{"compound": "La3ScN", "space_group": "Pm-3m, No. 221", "method": "PET-MAD-S 1.6 (machine-learned potential)", "E_f [eV/atom]": -0.6}
{"compound": "TiAlN2", "space_group": "P4/nmm, No. 129", "method": "SCAN", "average DOS within approximately ±0.2 eV of the Fermi level [states/eV per atom]": 0.183}
{"compound": "TiW2Al", "space_group": "P4/mmm", "method": "AM05", "atomic volume [Å3/atom]": 15}
{"compound": "GaAs (gallium arsenide)", "system": "-2.4% axial strain in the [110] direction", "method": "GFN1-xTB (tight binding)", "atomic volume [Å3/atom]": 24, "expt.": "unstrained GaAs (F-43m): volume = 22.59 Å³/atom (diffraction)"}
{"compound": "Ag (silver)", "system": "(001) biaxial strain, ε = +0.75%", "method": "PBEsol+SOC", "remark": "doubtful: the k-mesh, or the interpolation on it, may be too coarse", "atomic volume [Å3/atom]": 17, "expt.": "unstrained Ag (Fm-3m): volume = 16.87 Å³/atom (diffraction)"}
{"compound": "AuCu3-type ScIn3", "space_group": "Pm-3m, No. 221", "method": "DFT-LDA", "remark": "doubtful", "average DOS within approximately ±0.2 eV of the Fermi level [states/eV per atom]": 0.503, "mean Fermi velocity ⟨vF⟩ [10⁵ m/s]": 5.748}
{"compound": "In2ScN3", "space_group": "P-3m1, No. 164", "method": "PET-OMAD-S (machine-learned potential)", "bulk modulus [GPa]": 177}
{"compound": "CuRh", "space_group": "P4/mmm, No. 123", "method": "DFT (PBE)", "atomic volume [Å3/atom]": 13}
{"compound": "AlB2-type tantalum diboride", "system": "shear strain of +1.8% between the [1-100] and [0001] directions", "method": "MACE-MPA-0 (machine-learned potential)", "minimum optical phonon frequency ω_min at the Γ point (imaginary modes negative) [1/cm]": 367.1}
{"compound": "ordered MgSe0.5S0.5", "space_group": "P4/mmm, No. 123", "method": "r2SCAN meta-GGA", "energy relative to the composition-weighted average of MgS and MgSe in their Fm-3m forms [meV per atom]": 22.15}
{"compound": "AlYO3", "space_group": "P3m1", "method": "DFT (PBEsol)", "hole effective mass (harmonic mean over directions) [m_e]": 1.279, "shear modulus (VRH average) [GPa]": 34.16, "E_VRH [GPa]": 92.15, "elastic constant C11 [GPa]": 267.2, "elastic constant C12 [GPa]": 134.1}
{"compound": "orthorhombic OsB2", "space_group": "Pmmn", "method": "r2SCAN+rVV10", "remark": "doubtful: it includes the strain energy of another functional's geometry", "E_f [eV/atom]": -0.2}
{"compound": "3R-calcium digermanide", "method": "rev-vdW-DF2", "atomic volume [Å3/atom]": 24}
{"compound": "rock-salt cadmium telluride", "space_group": "Fm-3m, No. 225", "method": "DFT (PBE)", "atomic volume [Å3/atom]": 29, "expt.": "CdTe (F-43m): volume = 34.01 Å³/atom (diffraction)"}
{"compound": "HfZrCN", "space_group": "P3m1, No. 156", "system": "lattice fixed to that of HfNbCN", "method": "PW91", "average DOS within approximately ±0.2 eV of the Fermi level [states/eV per atom]": 0.294, "mean Fermi velocity ⟨vF⟩ [10⁵ m/s]": 5.395}
{"compound": "γ-TiAl", "space_group": "P4/mmm", "system": "+3% biaxial strain in the (001) plane, other dimensions held", "method": "EAM (force field)", "remark": "without LO-TO splitting", "highest Γ-point phonon frequency [1/cm]": 358}